## hexagonal GaTe (P63/mmc)
r2SCAN+rVV10 results
calculated Eg^dir: 0.959 eV
experiment: GaTe (P63/mmc): smallest direct gap 1.45 eV (film, optical transmission)

## BaZrO2Se (P4/mmm), 10 GPa
HSE06@PBE results
calculated Eg^dir: 3.136 eV

## ordered SnS0.25Se0.25Te0.5 (Pm)
HSE03 results
calculated Eg^dir: 1.116 eV

## LiInO2 (I4_1/amd), (001) biaxial strain, ε = +1.2%
HSE06@PBE results
calculated Eg^dir: 3.687 eV

## 3C-SiC, under uniaxial strain of +2% in the [001] direction
HSE06@PBE results
calculated Eg^dir: 5.716 eV
experiment: unstrained SiC (cubic, F-43m): smallest direct gap 6.0 eV (300 K)

## ordered Sr0.5Ca0.5TiO3 (P4mm), +3.6% biaxial (001) strain at constant perpendicular cell length
LDA results
calculated Eg^dir: 2.195 eV

## ordered Ge0.5Si0.5O2 (C2), under uniaxial strain of -1.2% in the [100] direction
optB88-vdW results
calculated Eg^dir: 4.200 eV

## Sr3Zr2TiO9 (Cmmm), +2.25% shear, axes [010] and [100]
PBE0+D3(BJ)-ATM results
calculated Eg^dir: 5.223 eV

## CaGa4O7 (C2/c), under uniaxial strain of -1% in the [001] direction
PBE results
calculated Eg^dir: 2.477 eV

## double perovskite Ba2LiReO6 (Fm-3m)
LAK results
calculated Eg^dir: 2.295 eV

## hexagonal ZnSe, +2% biaxial (0001) strain at constant perpendicular cell length
HSE06@PBE results
calculated Eg^dir: 1.986 eV
experiment: unstrained ZnSe (wurtzite, P63mc): band gap 2.83 eV

## CdHgSTe (P3m1), -1.5% biaxial strain in the (0001) plane
TASK results
remark: doubtful: the gap is so narrow that the bands may be crossed or inverted
calculated Eg^dir: 0.061 eV

## ordered W0.5Mo0.5O3 (Amm2), 4.5 GPa
vdW-DF2 results
calculated Eg^dir: 1.235 eV

## Zr2GeO6 (Immm), on the lattice of Zr2NbO6
PBEsol results
calculated Eg^dir: 0.870 eV

## HgZn5Te6 (Cm)
HSE06@PBE results
calculated Eg^dir: 1.645 eV

## AgSbCl4 (C2/m)
PBE0 results
calculated Eg^dir: 3.591 eV

## perovskite KZnF3 (Pm-3m), under uniaxial strain of -2.25% in the [001] direction, other dimensions fixed
PBE results
calculated Eg^dir: 5.408 eV

## Tl3NbSe4 (I-43m)
PBEsol results
calculated Eg^dir: 1.849 eV

## ordered Ge0.125Si0.875 (I-42m), (001) biaxial strain, ε = -0.5%
GFN1-xTB (tight binding) results
calculated Eg^dir: 0.506 eV

## ordered Cd0.75Zn0.25Te (P-43m)
HSE06@PBE results
calculated Eg^dir: 1.369 eV

## InGa2P3 (P3m1), (0001) biaxial strain, ε = +1.5%
GW (G₀W₀@LDA) results
calculated Eg^dir: 1.532 eV

## In3GaSe4 (P3m1), -1% uniaxial strain along [11-20]
HSE06@PBE results
calculated Eg^dir: 1.024 eV

## SrTiO3 (P4mm)
GW (G₀W₀@PBE) results
calculated Eg^dir: 3.763 eV
experiment: SrTiO3 (perovskite, Pm-3m): smallest direct gap 3.75 eV (ellipsometry)

## WMoS2Te2 (P3m1)
PBE+D3(BJ) results
calculated Eg^dir: 1.351 eV